First-principles data

* potassium silver yttrium chloride (KAg2YCl6) in R-3, #148: r²SCAN lowest optical phonon at the zone centre (negative if imaginary) 34.13 cm⁻¹, mean electronic relative permittivity 2.751, long-wavelength refractive index (mean over directions) 1.659, birefringence (extraordinary less ordinary index) -0.168
* magnesium indium aluminum selenide (MgInAlSe4) in I-4, #82: r²SCAN lattice constant a 5.929 Å, lattice constant c 10.94 Å, density 4.160 g/cm³, mean distance to the nearest neighbour 2.453 Å, mean distance from Se to its 3 nearest neighbours 2.528 Å
* MgTe (magnesium telluride) in R-3m, #166, +1% uniaxial deformation along [11-20]: vdW-DF volume 36.1 Å³ per atom [experiment: unstrained MgTe (P63mc): volume 33.00 Å³/atom (diffraction)]
* MoRuNi2 in I4/mmm: PBEsol (remark: without LO-TO splitting) highest zone-center phonon frequency 238 cm⁻¹